First-principles data

hexagonal Co<sub>3</sub>V (#194) by optB88-vdW -> a 4.963 Å, cell parameter along the c axis 12.093 Å [measured: a = 5.032, c = 12.27 Å (diffraction)]
cubic Ir<sub>2</sub>Gd (#227) by PBE0 -> a 7.552 Å [measured: a = 7.55 Å (C15 Cu2Mg type)]
sulvanite-type NbCu<sub>3</sub>Se<sub>4</sub> by HSEsol -> a 5.640 Å [measured: a = 5.638 Å (X-ray diffraction)]
B3 BeS by HSE06+D3 -> a 4.797 Å [measured: a = 4.89 Å (zincblende, 298 K)]
Gd2CuO4 (I4/mmm) by BLYP -> a 3.953 Å, cell parameter along the c axis 12.154 Å [measured: a = 3.89, c = 11.85 Å (tetragonal)]
spinel Fe<sub>2</sub>ZnO<sub>4</sub> (#227) by revPBE+D3 -> a 8.466 Å [measured: a = 8.44 Å]
orthorhombic Ag<sub>2</sub>NbS<sub>8</sub>P<sub>2</sub> (#62) by revPBE -> a 12.892 Å, unit cell dimension b 27.176 Å, cell parameter along the c axis 7.009 Å [measured: a = 12.219, b = 26.372, c = 6.752 Å (diffraction, on the paper's own axes)]
Tl<sub>3</sub>AsS<sub>4</sub> fangite by HSEsol -> a 8.906 Å, unit cell dimension b 10.768 Å, cell parameter along the c axis 9.072 Å [measured: a = 8.894, b = 10.855, c = 9.079 Å (diffraction, on the paper's own axes)]